{"compound": "Rh2ZnAl", "space_group": "Fm-3m, cubic", "system": "ε_[001] = +2%, uniaxial", "method": "DFT-LDA", "average volume per atom [A^3/atom]": 12.9}
{"compound": "NbRuIr", "space_group": "P6_3/mmc, hexagonal", "method": "DFT (PBEsol)", "average volume per atom [A^3/atom]": 15.1}
{"compound": "A15 Nb3Ir", "method": "rMS-RPBEl", "average volume per atom [A^3/atom]": 16.9, "experimental value": "volume = 16.92 Å³/atom (diffraction)"}
{"compound": "Cs4SiGeS6", "space_group": "Cm, monoclinic", "method": "DFT (PBEsol)", "average volume per atom [A^3/atom]": 32.8}